Computed values

| formula | space group | case | method | remark | result | expt. |
|---|---|---|---|---|---|---|
| ReK2I4Cl2 | I4/mmm | - | DFT-PBE | - | net magnetic moment μ 0.33 μ_B/atom | - |
| ThRu2Ge2 | I4/mmm | As substituting for Ge, 1 in 10 | SevenNet-0 (machine-learned potential) | - | substitution energy E_sub -0.26 eV | - |
| Ga3In2As5 (11-20) surface | R3m | slab thickness = 8.4 Å | DFT-PBE | - | calculated direct gap E_g,dir 0.952 eV | Ga0.6In0.4As (alloy, F-43m): band gap = 0.9 eV (polycrystal, direct, n-type, extrapolated to 0 K, optical absorption) |
| Ga2AlIn3P5As | P1 | - | WC | - | direction-averaged hole mass m_h (harmonic mean) 0.145 m_e | - |
| Ni2CoSi6 (10-10) surface | P-3m1 | slab thickness = 9.9 Å | DFT-PBE | - | surface energy per unit area 1.51 J m⁻² | - |
| WTiN | P3m1 | - | DFT-r2SCAN | - | N(E) within ~0.4 eV of E_F 0.412 states/eV per atom | - |
| NbTaTiC3 | P3m1 | neutral Ti-on-Nb antisite, 24-atom simulation cell | DFT-PBE | - | N(E) within ~0.4 eV of E_F 0.320 states/eV per atom | - |
| SnLa3 | Pm-3m | Al substituting for Sn, substituted fraction x = 1/8 | DFT-PBE | - | substitution energy E_sub 1.15 eV | - |
| Ta2ZrC3 | P21/m | - | DFT-PBEsol | - | N(E) within ~0.4 eV of E_F 0.285 states/eV per atom | - |
| Al2CuRu | P4/mmm | - | PET-OMAD-S (machine-learned potential) | - | B_0 159 GPa | - |
| Cu | Fm-3m | - | LAK | - | N(E) within ~0.4 eV of E_F 0.311 states/eV per atom | - |
| TiHf3CN3 (110) surface | P4mm | slab thickness = 4.5 Å | r2SCAN+rVV10 | doubtful | N(E) within ~0.2 eV of E_F 0.419 states/eV per atom | - |
| NiCu6 | - | (001) film, about 8 Å thick ({311} on the underlying cubic axes) | optB86b-vdW | - | N(E) within ~0.2 eV of E_F 0.425 states/eV per atom | - |
| β-Si3N4 | - | neutral Si vacancy, 28-atom simulation cell | r2SCAN+D4 | - | cell spin magnetic moment 4 Bohr magnetons; largest on-site spin moment 0.695 Bohr magnetons | - |
| SnSi4C5 | I-4 | neutral Si vacancy, 30-atom simulation cell | WC | - | cell spin magnetic moment 2 Bohr magnetons; largest on-site spin moment 0.464 Bohr magnetons | - |
| Al4Sr | I4/mmm | - | r2SCAN+D4 | - | N(E) within ~0.2 eV of E_F 0.226 states/eV per atom | - |
| ScYO3 | P-1 | neutral Y-on-Sc antisite, 30-atom supercell, elemental reference states | PET-OMat-S+D3(BJ) (machine-learned potential) | - | energy of formation -0.17 eV | - |
| CsRb | P21/m | (010) surface, 16.8 Å film | PET-MAD-S 1.6 (machine-learned potential) | - | surface energy per unit area 0.06 J m⁻² | - |
| GeSi3 | Pmma | - | GFN1-xTB (tight binding) | - | calculated maximum bandgap in the neighbourhood of the Fermi energy 0.331 eV; calculated HOMO-LUMO gap 0.331 eV | - |
| W4Se5Te3 | P3m1 | - | PBE+D3(BJ) | - | a-axis lattice constant 3.354 Å; unit cell dimension c 26.28 Å | - |
| KSbSe2 (001) surface | P2/c | slab thickness = 18.8 Å | DFT-PBEsol | doubtful: it includes the strain energy of another functional's geometry | surface energy per unit area 0.19 J m⁻² | - |
| Hf2S | P63/mmc | Zr substituting for Hf, biaxial ε_∥ = -0.8% on (0001), 6.25% Zr | DFT-PBE | - | a-axis lattice constant 3.359 Å; unit cell dimension c 11.86 Å; doped-site bond distance d_avg, averaged over the 3 nearest neighbours 2.634 Å; volumetric strain based on volume per atom 0.144 % | - |
| K2ClBr | R-3m | (11-20) surface, 9.2 Å film | DFT-HSE06 | - | calculated band-gap energy 5.11 eV | - |
| TaS2 | R-3m | sheet, 3 layers | vdW-DF-cx | - | WF 5.18 eV | TaS2 (P63/mmc): work function = 5.6 eV |